Simulation summary

ZrNbC2 in R-3m; r2SCAN+rVV10; volume: 12.0 Å³/atom
Nb3O in R-3c, (10-14) surface; RPBE (remark: on (10−14), next to Nb); barrier to splitting gaseous CH4 in RPBE: 0.458 eV; transition-state energy for splitting CH4 in RPBE: 0.46 eV; energy of CH4's fragments side by side in RPBE: -0.48 eV
InNb₃O₉ in P2₁; a search for hops corrected in HSE06 (with a learned potential, which alone relaxed some or all structures) (remark: here with no correction for the supercell's size); migration barrier for interstitial Cu along the easiest path, by HSE06: 1.234 eV
BaPd₃Cu₂ in P6/mmm, (213̄1) facet; DFT-PBEsol; work function: 3.92 eV
Y2InN in Cmcm; DFT-r2SCAN; volume: 20.5 Å³/atom
Ba2MgTeO6 in Fm-3m; DFT-HSE06; theoretical least direct gap: 4.10 eV; theoretical band gap with spin-orbit coupling: 4.10 eV; density: 6.48 g/cm³; energy above competing phases: -63 meV/atom
Heusler Co2MnSb in Fm-3m, (331) surface; DFT-r2SCAN; surface energy: 1.83 J/m2
ZnTe in F4̄3m; G₀W₀@r2SCAN; theoretical band gap by G0W0: 2.62 eV; vs lab value: band gap = 2.39 eV (2 K)
LiNi3O4 in P-1; DFT-r2SCAN (remark: the magnetic order is undecided); net moment: 0.12 μB/atom
ScO₂ in C2/m; DFT-r2SCAN; net moment: 0.00 μB/atom
TiWTc₂ in Fm3̄m, (211) facet; DFT-r2SCAN; work function: 3.98 eV
Fe3CoAl4 in P4/mmm; DFT-r2SCAN; volume: 12.2 Å³/atom